Computed values

Formula & Space group & Case & Functional & Remark & Result & lab value \\
\hline
c-BAs & - & - & PBE+D3 & - & V/N 13.7 Å³ per atom & volume 13.63 Å³/atom (diffraction) \\
Pb$_{3}$ZrNb$_{2}$O$_{9}$ & Pm, No. 6 & - & GGA-PBEsol & - & density 8.494 g/cm³; mean nearest-neighbour distance 2.132 Å; lattice constant a 5.820 Å; length of lattice vector b 4.076 Å; cell length c 9.069 Å; conventional-cell β 108.7 degrees & - \\
Janus SnSSe & P3m1, No. 156 & - & GW (G0W0 from PBE) & - & calculated band gap 1.36 eV & SnSSe (alloy, P-3m1): band gap 1.59 eV (nanostructure, diffuse reflectance) \\
W4Se7Te & P3m1 & +2% biaxial strain in the (0001) plane & GFN1-xTB (tight binding) & - & strain energy E$_{s}$ 8.932 meV atom⁻¹; mean biaxial stress (tension positive) 3.653 GPa & - \\
4H-SiC & - & -0.5% biaxial strain in the (10-10) plane & PET-MAD-S 1.6+D3(BJ) (machine-learned potential) & - & V/N 10.2 Å³ per atom & unstrained SiC (R3m): volume 10.35 Å³/atom (diffraction) \\
Ti$_{3}$Co$_{3}$SnSi$_{2}$ & P$\bar{6}$2m, No. 189 & - & optB86b-vdW & - & N(E) within ~0.2 eV of E$_{F}$ 0.765 states/eV per atom & - \\
FeCo$_{3}$S$_{8}$ & R$\bar{3}$, No. 148 & - & DFT-LDA & - & magnetic moment 0.23 Bohr magnetons per atom & - \\
MgCr$_{6}$Al$_{2}$GaAs$_{3}$ & P$\bar{6}$m2, No. 187 & +0.5% biaxial strain in the (0001) plane & GGA-PBE & - & V/N 14.2 Å³ per atom & - \\
LiFe6SnGe3 & R3m & -2.4% biaxial strain in the (0001) plane, other dimensions held & MS2 & - & calculated band gap 0.00 eV & - \\
WNbCSi & R3m, No. 160 & - & r²SCAN & - & density 9.641 g/cm³; mean nearest-neighbour distance 2.270 Å; lattice constant a 3.130 Å; cell length c 19.30 Å; Nb-site bond length averaged over the 3 nearest neighbours 2.179 Å & - \\
Y$_{2}$In$_{3}$GaN$_{6}$ & Pmm2, No. 25 & at 4 GPa & PET-MAD-S 1.6 (machine-learned potential) & - & V/N 12.6 Å³ per atom & - \\
wurtzite SiGe & P63mc & - & r²SCAN & - & V/N 21.3 Å³ per atom & - \\
glaserite-type Rb$_{3}$YV$_{2}$O$_{8}$ & - & - & PBE+U & - & maximum local spin moment 0.000 μ_B & - \\
GeS & Fm-3m & - & r2SCAN+rVV10 & - & Debye temperature Θ$_{D}$ from the average sound velocity 428.0 K & - \\
rhombohedral BaTiO$_{3}$ & R3m, No. 160 & -1.5% biaxial strain in the (0001) plane & rigid-ion Morse (force field) & doubtful & strain energy E$_{s}$ 7.130 meV atom⁻¹; mean biaxial stress (tension positive) -6.090 GPa & - \\
GeGaSbSe$_{4}$ & I$\bar{4}$m2, No. 119 & - & PET-OMat-S (machine-learned potential) & without LO-TO splitting & highest Γ-point phonon frequency 217 1/cm & - \\
Si2CO6 & C222 & - & GGA-PBEsol & - & calculated smallest direct gap 5.805 eV & - \\
Cs$_{2}$CuAsBr$_{6}$ & P4/mmm, No. 123 & - & GGA-PBEsol & doubtful & N(E) within ~0.2 eV of E$_{F}$ 0.168 states/eV per atom & - \\
Li$_{2}$TaNbO$_{6}$ & R3, No. 146 & +1.2% biaxial strain in the (0001) plane & PET-MAD-S 1.6 (machine-learned potential) & - & strain energy E$_{s}$ 3.184 meV atom⁻¹; mean biaxial stress (tension positive) 3.822 GPa & - \\
SiWO$_{5}$ & Pm, No. 6 & +0.5% biaxial strain in the (001) plane & GGA-PBEsol & - & longest center-to-vertex distance in the O coordination polyhedron 1.884 Å; strain perpendicular to the (001) plane -0.179 % & - \\
GeSi$_{3}$ & R3m, No. 160 & at 3 GPa & DFT-LDA & - & lowest optical phonon frequency at Γ (imaginary shown as negative) 89.74 1/cm & - \\
Hf3VAlSi3 & Pm & +1.2% uniaxial strain along [010] & GGA-PBEsol & - & N(E) within ~0.2 eV of E$_{F}$ 0.337 states/eV per atom; strain energy E$_{s}$ 1.234 meV atom⁻¹; axial stress under uniaxial loading (tensile positive) 2.095 GPa & - \\
Al$_{2}$NAs & Cm, No. 8 & - & PET-MAD-S 1.6 (machine-learned potential) & - & formation energy per atom -0.74 eV/atom & - \\
L12 Ni$_{3}$Si & - & +2% biaxial strain in the (001) plane, other dimensions held & AM05 & - & ⟨v$_{F}$⟩ 1.628 10⁵ m/s; strain energy E$_{s}$ 13.84 meV atom⁻¹; mean biaxial stress (tension positive) 10.14 GPa & - \\
TaWS$_{4}$ & - & 2D form & GGA-PBEsol & - & mean nearest-neighbour distance 2.416 Å; out-of-plane distance between the outermost atoms 3.127 Å; lattice constant a 3.232 Å; length of lattice vector b 5.612 Å; S-site bond length averaged over the 3 nearest neighbours 2.428 Å & - \\
HfTiSn$_{2}$O$_{8}$ & P3m1, No. 156 & +1.5% uniaxial strain along [0001], other dimensions held & GGA-PBE & - & strain energy E$_{s}$ 1.881 meV atom⁻¹; axial stress under uniaxial loading (tensile positive) 1.604 GPa & - \\
B2 AuZn & Pm$\bar{3}$m, No. 221 & +3% shear strain between [001] and [110] & MACE-MPA-0 (machine-learned potential) & - & lowest optical phonon frequency at Γ (imaginary shown as negative) 113.2 1/cm & - \\
alpha-NiS & - & +2.4% biaxial strain in the (11-20) plane & GGA-PBEsol & - & lowest optical phonon frequency at Γ (imaginary shown as negative) 72.82 1/cm & - \\
Y$_{2}$TiO$_{5}$ & Cmcm, No. 63 & - & GGA-PBE & doubtful & CBM effective mass 4.48 m₀ & - \\
Ba$_{3}$W$_{2}$O$_{9}$ & R$\bar{3}$c, No. 167 & - & MACE-MPA-0 (machine-learned potential) & - & V/N 15.7 Å³ per atom & volume 14.80 Å³/atom (diffraction) \\
HfTiS$_{4}$ & I$\bar{4}$m2, No. 119 & - & r²SCAN & doubtful: it includes the strain energy of another functional's geometry & formation energy per atom -1.50 eV/atom & - \\
Fe$_{7}$Zn$_{5}$C$_{3}$ & Pmma, No. 51 & - & GGA-PBE & - & V/N 10.7 Å³ per atom & - \\